First-principles data

Crystal & Space group & Case & Method & Remark & Result & measured \\
\hline
Cu3Au-type HfIr3 & - & - & MACE-MPA-0 (machine-learned potential) & - & aggregate compressional wave velocity VP 4.868 km s⁻¹; transverse sound velocity vt of the polycrystalline aggregate 2.761 km s⁻¹; Debye temperature from elastic constants 365.2 K & - \\
tetragonal ordered Rb1.5K1.5AuO & P-4m2 & +2.4% axial strain along [110] at fixed cross-section & DFT (PBE) & - & energy difference ΔE with respect to the unstrained lattice 1.474 meV per atom; uniaxial tensile stress (negative in compression) 0.676 GPa & - \\
NbVO4 & P-6m2 & - & PBE+D3(BJ) & - & theoretical E_gap 0.00 eV & - \\
tetragonal ordered In0.25Ga0.25Al0.5N & P-42m & under +4.5% shear between [110] and [001] & HSE06@PBE & - & theoretical E_gap 3.05 eV & - \\
monoclinic ordered Sc0.5Al0.5N & C2/m & - & DFT-LDA & - & ΔEf -1.86 eV/atom & - \\
AsSbSe3 & - & 2D sheet & MS2 & doubtful & E_vac − E_CBM 4.54 eV & - \\
cubic TiPdZn2 & Fm-3m & under uniaxial strain of +2.4% in the [110] direction & DFT (PBEsol) & - & volume 14.2 A^3/atom & - \\
low cristobalite (SiO2) & - & - & HSE06 hybrid DFT & - & theoretical direct band gap 7.337 eV & SiO2 (P42/mnm): optical gap 8.75 eV (single crystal, 290 K, optical absorption threshold) \\
trigonal NbSi4C3Ge2 & P3m1 & at a pressure of 12 GPa & DFT (PBEsol) & - & volume 12.7 A^3/atom & - \\
HgZnSeTe & P2 & - & DFT (PBEsol) & - & shortest bond length from Zn to its first coordination sphere 2.411 angstrom; first-shell Zn bond distance (max.) 2.797 angstrom & - \\
tetragonal ordered GeS0.5Te0.5 & P4/mmm & - & DFT (PBE) & - & unit cell dimension a 4.068 angstrom; c 5.756 angstrom; density ρ 5.316 g/cm³; average nearest-neighbor distance 2.876 angstrom & - \\
orthorhombic WTiO4 & Cmmm & +2.25% axial strain along [001] at fixed cross-section & DFT-LDA & - & theoretical E_gap 0.00 eV & - \\